First-principles data

- B4 MgO, ε_biax = -3% in the (11-20) plane: vdW-DF frequency of the lowest Γ-point optical mode (negative values denote imaginary frequencies) 193.2 1/cm
- K2NiZnF6 (space group P4/mmm, no. 123): PBE+U enthalpy of formation -2.75 eV/atom
- 2H-SnS2 (space group P-3m1): PET-OMat-S+D3(BJ) (machine-learned potential) (remark: without LO-TO splitting) top zone-centre optical mode 336 1/cm [measured: highest zone-centre phonon = 339 cm⁻¹ (single crystal, room-temperature far-infrared reflectivity)]
- ordered Ge0.75Sn0.25 (space group C2/m, no. 12): DFT-LDA calculated bandgap energy 0.00 eV